At the r²SCAN level, D022 TaAl3 in I4/mmm shows a bulk modulus of 144 GPa.

According to MS2, a sheet of W2Mo2S5Se3 (+3.6% in-plane uniaxial strain perpendicular to the shortest lattice vector, other dimensions fixed) has a computed Eg of 1.27 eV.

According to GGA-PBEsol, CdZn2O3 in I-4m2 (-0.75% biaxial strain in the (001) plane) (remark: without LO-TO splitting) has a maximum zone-center phonon frequency (no LO-TO splitting) of 518 cm-1.

At the EAM (force field) level, AuCu in Pmmn, orthorhombic (remark: doubtful: it relaxed to a cell whose proportions differ from the given one's by over 8%) shows a mean atomic volume of 14.6 Å³ per atom. When AuCu (P4/mmm) is measured, the volume is 14.39 Å³/atom (diffraction).

At the GGA-PBE level, In2GaNAs2 in P3m1 (at 4.5 GPa) shows a density of electronic states g(E) within roughly 0.2 eV on either side of the Fermi level of 0.183 states/eV per atom.

At the SevenNet-0 (machine-learned potential) level, ZrCrN2 in P-6m2, hexagonal (remark: not the ground state) shows a C44 of 59.48 GPa and a Poisson's ratio (Hill) of 0.401.

At the HSE level, B1 CrN (remark: not the ground state) shows a magnetic moment per atom of 1.48 μB per atom.

According to SevenNet-l3i5 (machine-learned potential), RuCoAl2 in P4/mmm, tetragonal ((001) biaxial strain, ε∥ = -2.4%, ε⊥ = 0) has a lowest q = 0 optical phonon frequency ν_opt (minus sign if imaginary) of 149.6 cm-1.